Computed values

Experiment gives V4Zn5 (I4/mmm) a volume of 14.22 Å³/atom (diffraction). When V4Zn5 (No. 139) is calculated with GGA-PBE, the cell volume per atom is 14.0 A^3/atom.
When BiAl4Se5 (No. 25) is calculated with r2SCAN+rVV10, the cell volume per atom is 26.2 A^3/atom.